Q: What does DD-r2SCANH with spin-orbit coupling give for calcium metaplumbate (CaPbO3) (space group Pnma)?
A: The computed bandgap energy is 2.18 eV.

Q: What does spin-polarised G0W0 from r2SCAN give for CuMn(CO3)2 (space group P-1) (start: r²SCAN)?
A: The energy of the lowest unoccupied d state above the CBM (G0W0 from r2SCAN) is 0.00 eV.

Task: estimate the DFT-r2SCAN result for NiPdF4 (space group P2_1/c).
Answer: formation enthalpy -1.81 eV atom⁻¹

Q: What does DFT-r2SCAN give for NiRuSe4 (space group P2_1/c)?
A: The formation enthalpy is -0.42 eV atom⁻¹.

Task: estimate the DFT-r2SCAN result for Co3RuBe4 (space group Fmm2) (remark: the magnetic order is undecided).
Answer: max. atomic moment 1.56 μB, saturation magnetization 0.59 T, magnitude of the spin polarisation P at the Fermi energy 70 % and min(E_non-FM) − EFM 3 meV per magnetic atom

Task: estimate the r2SCAN+U result for ZnMnO2 (space group Pna2_1).
Answer: formation enthalpy -1.83 eV atom⁻¹

Q: What does r2SCAN+U give for Li3Fe2Cr2O8 (space group C2/m) (remark: the magnetic order is undecided)?
A: The max. atomic moment is 3.97 μB, the saturation magnetization is 0.00 T and the min(E_non-FM) − EFM is -34 meV per magnetic atom.

Q: What does DFT-r2SCAN give for Ta3Ir3Ge2C (space group P6_3/mcm)?
A: The net magnetic moment μ is 0.00 Bohr magnetons per atom.

Task: estimate the HSEsol result for SrY2Se4 (space group C2/m).
Answer: net magnetic moment μ 0.00 Bohr magnetons per atom

Q: What does r2SCAN+rVV10 give for Fe2VS4 (space group Pc)?
A: The ρ_calc is 4.14 g/cc, the energy relative to the most stable decomposition products is 42 meV per atom and the cohesive energy per atom is 4.64 eV atom⁻¹.

Task: estimate the r2SCAN+U result for CrTi3O8 (space group P-4m2) (remark: the magnetic order is undecided).
Answer: max. atomic moment 1.83 μB, saturation magnetization 0.17 T, magnitude of the spin polarisation P at the Fermi energy 100 % and min(E_non-FM) − EFM 0.0 meV per magnetic atom

Q: What does DFT-PBE give for NiFeP2S2 (space group P2_1)?
A: The ρ_calc is 4.92 g/cc, the energy relative to the most stable decomposition products is -22 meV per atom and the cohesive energy per atom is 4.28 eV atom⁻¹.

Task: estimate the DFT-r2SCAN result for Ra2LaBiO6 (space group R-3).
Answer: ρ_calc 8.44 g/cc, energy relative to the most stable decomposition products -100 meV per atom and cohesive energy per atom 5.15 eV atom⁻¹

Task: estimate the DFT-r2SCAN result for ZrFe3Co2 (space group Imm2).
Answer: ρ_calc 7.88 g/cc, energy relative to the most stable decomposition products 71 meV per atom, cohesive energy per atom 5.01 eV atom⁻¹ and total density of states (TDOS) at EF 0.69 per eV per atom

Task: estimate the DFT-r2SCAN result for Sr2Ru3PdAs4 (space group C222).
Answer: formation enthalpy -0.77 eV atom⁻¹

Q: What does DFT-HSE06 give for CrMoO4 (space group P-42_1m)?
A: The computed Eg^dir is 1.64 eV.

Task: estimate the r2SCAN+rVV10 result for potassium trichlorostannate (KSnCl3) (space group P2_1/m).
Answer: net magnetic moment μ 0.00 Bohr magnetons per atom

Q: What does DFT-r2SCAN give for Ca2Zr3O8 (space group R-3m)?
A: The formation enthalpy is -3.56 eV atom⁻¹.

Q: What does DFT-r2SCAN give for BeMoN2 (space group P6_3mc)?
A: The net magnetic moment μ is 0.00 Bohr magnetons per atom.

Task: estimate the r2SCAN+U result for Na2CuFeO4 (space group C2/m).
Answer: net magnetic moment μ 0.00 Bohr magnetons per atom

Q: What does HSEsol give for KCaAs (space group P6_3/mmc)?
A: The net magnetic moment μ is 0.00 Bohr magnetons per atom.

Task: estimate the DFT-r2SCAN result for K2MnBr6 (space group I4/m).
Answer: max. atomic moment 3.18 μB, saturation magnetization 0.00 T and min(E_non-FM) − EFM -2 meV per magnetic atom

Q: What does r2SCAN+U give for Y2NiCoO6 (space group P2_1/c)?
A: The max. atomic moment is 1.56 μB, the saturation magnetization is 0.33 T and the min(E_non-FM) − EFM is 18 meV per magnetic atom.

Task: estimate the DFT-r2SCAN result for U2FeOs (space group P213).
Answer: bulk modulus K 149 GPa

Task: estimate the DFT-HSE06 result for K3PdBi (space group Cmcm).
Answer: computed bandgap energy 0.00 eV

Q: What does DFT-PBE give for CaMnF5 (space group C2/c)?
A: The atomic volume is 15.0 Å³ per atom.
Experimentally, CaMnF5 (P2/c) has a volume of 14.28 Å³/atom (293 K, diffraction).

Q: What does r2SCAN+rVV10 give for RbMn2AsS (space group Pnma)?
A: The atomic volume is 22.9 Å³ per atom.

Task: estimate the DFT-r2SCAN result for La3HgN (space group Imma) (spin polarization neglected).
Answer: formation enthalpy -0.94 eV atom⁻¹

Q: What does vdW-DF-cx give for La2RhI2 (space group P-3m1)?
A: The net magnetic moment μ is 0.00 Bohr magnetons per atom.

Task: estimate the r2SCAN+rVV10 result for Cs4CrSiP4 (space group P2/m).
Answer: max. atomic moment 1.91 μB, saturation magnetization 0.00 T and min(E_non-FM) − EFM -22 meV per magnetic atom

Q: What does DFT-r2SCAN give for LiBC3 (space group Pmma)?
A: The atomic volume is 8.6 Å³ per atom.

Task: estimate the r2SCAN+rVV10 result for FeIn2O4(OH) (space group P3m1).
Answer: formation enthalpy -1.70 eV atom⁻¹